DFT results

ScMn4Al8 (I4/mmm) by DFT (PBEsol) => lattice constant a 8.636 Å, lattice constant c 4.873 Å, density 4.391 g/cm³, mean distance to the nearest neighbour 2.540 Å, shortest distance from Al to its first shell of neighbours 2.497 Å, longest distance from Al to its first shell of neighbours 3.143 Å [lab value: a = 8.773, c = 5.063 Å (diffraction)]